DFT results

With r²SCAN, we obtain for MnPdCuGe in I-4m2 a largest atomic moment of 3.98 μB, a magnetisation of 0.86 T, a size of the spin polarisation at Fermi level of 12 % and a lead of parallel spins over the best other order of 7.1 meV per magnetic atom.
Calculations on CrBe2F6 in P21/c, No. 14 with r2SCAN+U+rVV10 yield a volume of 12.3 Å³ per atom.
With spin-polarised G0W0@r2SCAN, we obtain for CoCd2O4 in Fddd, No. 70 (start: r²SCAN) a margin from the conduction edge up to the lowest empty d level by G0W0 from r2SCAN of 0.00 eV.
Calculations on Al2LaNa3P4 in P2/m, No. 10 with r²SCAN yield a formation energy of -0.88 eV per atom.
Calculations on BeSiO3 in Ibam, No. 72 with HSE06 yield a formation energy of -2.88 eV per atom.
Calculations on Ni7La3B2 in R-3m, No. 166 with r²SCAN yield a formation energy of -0.36 eV per atom.
With r2SCAN+rVV10, we obtain for YMnAl in Imma a density of 4.74 g/cm³, an energy above competing phases of -17 meV/atom, a cohesive energy of 4.23 eV/atom and a states at Fermi level of 0.79 per eV per atom.
Calculations on Al2Mn2La in I4/mmm, No. 139 with r²SCAN yield a density of 4.84 g/cm³, a cohesive energy of 3.77 eV/atom and a states at Fermi level of 0.385 per eV per atom.
With HSE06, we obtain for K2AgP in Cmcm a formation energy of -0.38 eV per atom.
Calculations on CoCuO3 in R-3, No. 148 with r2SCAN+rVV10 yield a volume of 8.9 Å³ per atom.
Calculations on the (10-11) surface of IrB in P63/mmc (another cut) with r²SCAN yield a surface energy of 2.12 J/m².
With HSE06, we obtain for La2SnTe4 in I-42d a theoretical band gap of 1.50 eV.
Calculations on PbCa3Se4 in Pm-3m, No. 221 with r²SCAN yield a net magnetic moment of 0.00 μB per atom.
With r2SCAN+U, we obtain for MnNiBi2O6 in R3, No. 146 a formation energy of -1.50 eV per atom.
With r²SCAN, we obtain for SnLi8 in I4/mmm, No. 139 a density of 1.65 g/cm³, a cohesive energy of 1.94 eV/atom and a states at Fermi level of 0.30 per eV per atom.
Calculations on Ni8Mn15Si6 in Fm-3m, No. 225 with r2SCAN+rVV10 (remark: the magnetic order is undecided) yield a net magnetic moment of 1.65 μB per atom.
With PBE, we obtain for SbB3O6 in P1 a density of 1.34 g/cm³, an energy above competing phases of 25 meV/atom and a cohesive energy of 6.12 eV/atom.
Calculations on MnBeO3 in Fddd, No. 70 with r2SCAN+U yield a volume of 8.5 Å³ per atom.
Calculations on FeCuF6 in P2/c, No. 13 with PBE yield a volume of 13.5 Å³ per atom.
With the Bethe-Salpeter equation (on r2SCAN's bands), we obtain for WCa3O6 in R3, No. 146 (gap: HSE06) a binding energy of the lowest singlet exciton by the Bethe-Salpeter equation of 1.677 eV, a height of the first bright exciton above the lowest singlet of 605 meV, a total oscillator strength of the first bright exciton of 0.42 per nm³, a best-polarised oscillator strength of the first bright exciton of 1.3 per nm³ and a height of the lowest singlet exciton above the lowest triplet of 307.4 meV.
Calculations on rhombohedral In2ZnS4 with PBE yield a theoretical least direct gap of 0.13 eV. In experiments on it, the band gap is 2.99 eV (single crystal, 91 K, optical absorption).
Calculations on C15 TaV2 in Fd-3m with r²SCAN yield a formation energy of -0.12 eV per atom.
Calculations on CuPt-ordered AlInP2 in R3m, No. 160 with r²SCAN yield a density of 3.67 g/cm³, an energy above competing phases of 29 meV/atom and a cohesive energy of 3.72 eV/atom.
With r²SCAN, we obtain for MgNiB in P6222 a volume of 11.2 Å³ per atom.